Computed values

[PET-OMATPES (a learned potential that was trained on r²SCAN), at its own relaxed structure and not DFT's] VAu2 in Cmcm (remark: in space group I4/mmm): ΔH_f = -0.1 eV/atom
[r²SCAN] thiospinel MnCr₂S₄: ΔH_f = -1.1 eV/atom
[vdW-DF3-opt2] alunite (KAl₃(SO₄)₂(OH)₆): ΔH_f = -2.0 eV/atom; vs measured: formation enthalpy -5169.8 kJ/mol (alunite, 298 K, synthetic, almost stoichiometric)
[vdW-DF2] Bi₂Hg₃S₂Cl₈ in C2/m: ΔH_f = -0.8 eV/atom
[GGA-PBE] CeRh₃ in Pm3̄m: ΔH_f = -0.6 eV/atom
[HSEsol] Cr₅Ge₃ in I4/mcm: ΔH_f = -0.1 eV/atom
[r²SCAN+D4] C15 TaV₂: ΔH_f = -0.1 eV/atom
[r²SCAN+D3] matlockite-type BaClF in P4/nmm: ΔH_f = -3.7 eV/atom
[r²SCANh] orthorhombic K₃SbS₄: ΔH_f = -1.1 eV/atom
[MS2] B-type Sm₂O₃: ΔH_f = -3.5 eV/atom; vs measured: formation enthalpy -1815 kJ/mol (B-type (monoclinic), 298.15 K, combustion calorimetry)
[LDA] chalcopyrite ZnSnAs₂: ΔH_f = -0.1 eV/atom; vs measured: formation enthalpy -58.6 kJ/mol
[revPBE] cubic La2O3 in Ia-3: ΔH_f = -3.3 eV/atom; vs measured: La2O3 (P-3m1): formation enthalpy -447.3 kcal/mol, or -3.879 eV/atom
[HSE06+D3] cementite-type Pd₃Si: ΔH_f = -0.8 eV/atom; vs measured: formation enthalpy -253 kJ/mol (298 K)
[r²SCAN+D4] KZn₄(BO₃)₃ in P2/c: ΔH_f = -2.1 eV/atom
[r²SCAN, corrected for spin-orbit coupling] wulfenite (PbMoO₄) in I4₁/a: ΔH_f = -1.9 eV/atom; vs measured: formation enthalpy -1052 kJ/mol (solution calorimetry)
[r²SCAN+D3] CoB in Pnma: ΔH_f = -0.3 eV/atom
[r²SCAN0] layered perovskite Sr₂RuO₄ in I4/mmm: ΔH_f = -2.4 eV/atom
[vdW-DF3-opt2] cubic BaF₂ in Fm3̄m: ΔH_f = -4.1 eV/atom; vs measured: formation enthalpy -1207.1 kJ/mol (298 K)
[GGA-PBE] full-Heusler Ni₂TiIn: ΔH_f = -0.3 eV/atom; vs measured: formation enthalpy -114 kJ/mol, or -0.2954 eV/atom (298 K, direct reaction calorimetry)
[revPBE+D3] EuCdGeSe₄ in Ama2: ΔH_f = -0.9 eV/atom
[r²SCAN] Ba₅(BO₃)₃F in Pnma: ΔH_f = -3.1 eV/atom
[LAK] antifluorite Na₂Te: ΔH_f = -1.1 eV/atom; vs measured: formation enthalpy -349.4 kJ/mol (298 K)
[r²SCAN+rVV10, corrected for spin-orbit coupling] BaHgS2 in Pmc21: ΔH_f = -1.4 eV/atom
[RPBE] C15 NdPt₂: ΔH_f = -1.0 eV/atom; vs measured: formation enthalpy -293.8 kJ/mol, or -1.015 eV/atom (powder, direct synthesis calorimetry)
[r²SCAN+D3] BaMn₂P₂ in I4/mmm: ΔH_f = -1.1 eV/atom
[r²SCAN0] Cs2CrO4 in Pnma: ΔH_f = -1.9 eV/atom; vs measured: formation enthalpy -341.57 kcal/mol (298 K)
[GGA-PBEsol] fluorite ThO₂: ΔH_f = -4.0 eV/atom; vs measured: formation enthalpy -1227 kJ/mol (thorianite, cubic, 298 K)
[B3LYP] NiSO4 in Cmcm: ΔH_f = -1.4 eV/atom; vs measured: formation enthalpy -873 kJ/mol (orthorhombic, 298 K)
[GGA-PBEsol] RbBiGeS₄ in P2₁/c: ΔH_f = -0.7 eV/atom
[RPA] YGa2 in P6/mmm, on the r2SCAN structure: ΔH_f = -0.7 eV/atom; vs measured: formation enthalpy -204 kJ/mol (give or take 0.024, by direct synthesis calorimetry)
[HSE06] Co3Sn2S2 in R-3m: ΔH_f = -0.3 eV/atom
[revTPSS] chalcopyrite CuGaTe₂ in I4̄2d: ΔH_f = -0.2 eV/atom; vs measured: formation enthalpy -168.2 kJ/mol